{"compound": "B6P", "space_group": "R-3m", "method": "rVV10", "atomic volume [A^3/atom]": 9}
{"compound": "magnesium ferrite (MgFe2O4)", "space_group": "Imma", "method": "r2SCAN+D3", "remark": "D3 may have made this false; in the model cell's axes, which needn't be the real crystal's", "c11 [GPa]": 305, "c12 [GPa]": 110, "c13 [GPa]": 137, "c33 [GPa]": 274, "c44 [GPa]": 98.5, "c66 [GPa]": 63.1}
{"compound": "Ruddlesden-Popper Sr2TiO4", "space_group": "I4/mmm", "method": "revTPSS", "remark": "without LO-TO splitting", "ω_max(Γ) [cm^-1]": 554, "observed": "highest zone-centre phonon = 578 cm⁻¹ (powder, Raman)"}
{"compound": "BaTe4O9", "space_group": "C2/c", "method": "r2SCAN+rVV10, corrected for spin-orbit coupling", "ΔE_f [eV per atom]": -1.5}
{"compound": "Ba6Al4(B6O13)(B6O14)(BO3)2", "space_group": "P-1", "system": "on the r2SCAN structure", "method": "G0W0@HSE06", "theoretical minimum direct band gap [eV]": 8.04}
{"compound": "calcium metaniobate (CaNb2O6)", "space_group": "Pbcn", "method": "DFT-PBE", "atomic volume [A^3/atom]": 13, "observed": "volume = 12.41 Å³/atom (diffraction)"}
{"compound": "cubic calcium zirconate", "method": "r2SCANh", "theoretical E_gap [eV]": 4.8}
{"compound": "LuCoC2", "space_group": "Amm2", "method": "rev-vdW-DF2", "a-axis lattice constant [Å]": 3.416, "cell length b [Å]": 4.461, "cell length c [Å]": 5.924, "observed": "a = 3.421, b = 4.488, c = 5.989 Å (295 K, powder X-ray diffraction, on the paper's own axes)"}
{"compound": "kieserite-type FeSO4·H2O", "method": "r2SCANh", "modulus of elasticity in shear (isotropic) [GPa]": 25.4, "tensile modulus (isotropic) [GPa]": 65.5, "polycrystalline Poisson's ratio ν": 0.291, "c11 [GPa]": 128, "c12 [GPa]": 60.6, "c13 [GPa]": 35.2}
{"compound": "Bi4O3(BO3)2", "space_group": "P21/c", "method": "DFT (LDA)", "remark": "of the electrons alone, at long wavelengths", "index of refraction": 2.36, "birefringence": 0.0427}
{"compound": "orthorhombic barium orthosilicate", "space_group": "Pnma", "system": "on the r2SCAN structure", "method": "r2SCAN0", "theoretical E_gap [eV]": 7.5}
{"compound": "Bi2Hg3S2Cl8", "space_group": "C2/m", "system": "on the r2SCAN+rVV10 structure", "method": "evGW0", "theoretical minimum direct band gap [eV]": 4.95, "observed": "band gap = 3.26 eV (optical measurement)"}
{"compound": "kesterite copper zinc germanium sulfide", "space_group": "I-4", "system": "on the r2SCAN structure", "method": "TASK", "theoretical minimum direct band gap [eV]": 1.48, "observed": "band gap = 2.25 eV (single crystal, spectroscopic ellipsometry at room temperature)"}
{"compound": "chalcopyrite silver gallium sulfide", "method": "HSEsol", "modulus of elasticity in shear (isotropic) [GPa]": 23.4, "tensile modulus (isotropic) [GPa]": 63.6, "polycrystalline Poisson's ratio ν": 0.356, "c11 [GPa]": 97.1, "c12 [GPa]": 64.3, "c13 [GPa]": 63.7, "observed": "shear modulus = 19 GPa, Young's modulus = 52 GPa, Poisson's ratio = 0.37, C11 = 87.9 GPa (chalcopyrite, Brillouin scattering), C12 = 58.4 GPa (chalcopyrite, Brillouin scattering), C13 = 59.2 GPa (tetragonal, single crystal, 298 K)"}
{"compound": "RuIn3", "space_group": "P42/mnm", "method": "revPBE", "ΔE_f [eV per atom]": -0.1}
{"compound": "YbAgGe", "space_group": "P-62m", "method": "vdW-DF-cx", "local spin moment on Yb [μ_B]": 0.00, "observed": "ordered moment = 1.62 μB (for Yb, neutron diffraction)"}
{"compound": "Rb3Ta2AsS11", "space_group": "Cc", "method": "PBE0", "theoretical minimum direct band gap [eV]": 3.64, "observed": "optical gap = 2.21 eV (powder, electronic absorption spectroscopy)"}
{"compound": "BaV6O11", "space_group": "P63/mmc", "method": "DFT-HSE06", "theoretical E_gap [eV]": 1.7}
{"compound": "cesium bismuth telluride (CsBi4Te6)", "space_group": "C2/m", "method": "LAK", "atomic volume [A^3/atom]": 41, "observed": "volume = 36.49 Å³/atom (293 K, diffraction)"}
{"compound": "Tl2SnS3", "space_group": "C2/m", "method": "MS2", "ΔE_f [eV per atom]": -0.4}
{"compound": "DyVO4", "space_group": "I41/amd", "method": "DFT-PBEsol", "a-axis lattice constant [Å]": 7.108, "cell length c [Å]": 6.229, "observed": "a = 7.145, c = 6.31 Å (zircon type)"}
{"compound": "alamosite (lead metasilicate)", "method": "r2SCAN0", "ΔE_f [eV per atom]": -2.4, "observed": "formation enthalpy = -273.83 kcal/mol (alamosite)"}
{"compound": "CdI2-type zirconium diselenide", "method": "revTPSS", "a-axis lattice constant [Å]": 3.762, "cell length c [Å]": 6.362, "observed": "a = 3.772, c = 6.128 Å (CdI2 type, single crystal)"}
{"compound": "cuprous chromite (CuCrO2)", "space_group": "R-3m", "method": "r2SCAN+D3", "c33 [GPa]": 512, "c44 [GPa]": 31.1, "c66 [GPa]": 76.8, "observed": "C33 = 470 GPa (experimental value quoted from Aktas et al.)"}
{"compound": "hcp Mg", "space_group": "P63/mmc", "method": "BLYP", "modulus of elasticity in shear (isotropic) [GPa]": 14.2, "tensile modulus (isotropic) [GPa]": 37.1, "polycrystalline Poisson's ratio ν": 0.303, "c11 [GPa]": 51.9, "c12 [GPa]": 22.1, "c13 [GPa]": 21.5, "observed": "shear modulus = 17.3 GPa (single crystal, Hill average of measured single-crystal constants), Young's modulus = 44 GPa (tensile), Poisson's ratio = 0.29 (hcp, polycrystal), C11 = 59 GPa (hcp, 298 K), C12 = 25.9 GPa, C13 = 20.8 GPa (hcp, single crystal, 298 K)"}
{"compound": "bcc sodium", "method": "DFT-PBEsol", "longitudinal sound speed [km s⁻¹]": 3.35, "shear sound velocity [km s⁻¹]": 1.66, "θ_Debye [K]": 154, "observed": "longitudinal speed of sound = 3.181 km/s (cubic, 0 K), transverse speed of sound = 1620 m/s, or 1.62 km/s, Debye temperature = 158 K (bcc)"}
{"compound": "hcp chromium monohydride", "method": "BLYP", "c33 [GPa]": 411, "c44 [GPa]": 155, "c66 [GPa]": 112}
{"compound": "rock-salt SrO", "space_group": "Fm-3m", "method": "vdW-DF3-opt2", "remark": "without LO-TO splitting", "ω_max(Γ) [cm^-1]": 213, "observed": "highest zone-centre phonon = 224.2 cm⁻¹ (TO mode)"}
{"compound": "calcium iodide (CaI2)", "space_group": "P-3m1", "method": "PBE0", "a-axis lattice constant [Å]": 4.535, "cell length c [Å]": 7.710, "observed": "a = 4.48, c = 6.96 Å (diffraction)"}
{"compound": "wurtzite GaN", "space_group": "P63mc", "method": "PBE0", "a-axis lattice constant [Å]": 3.184, "cell length c [Å]": 5.176, "observed": "a = 3.19, c = 5.18 Å (2H)"}
{"compound": "cubic Laves phase HfZn2", "method": "revTPSS", "longitudinal sound speed [km s⁻¹]": 4.53, "shear sound velocity [km s⁻¹]": 2.55, "θ_Debye [K]": 337, "observed": "Debye temperature = 289 K (cubic Laves, MgCu2 type, calorimetric, low-temperature heat capacity)"}
{"compound": "LaCu2", "space_group": "P6/mmm", "method": "AM05", "a-axis lattice constant [Å]": 4.278, "cell length c [Å]": 3.767, "observed": "a = 4.345, c = 3.819 Å (diffraction)"}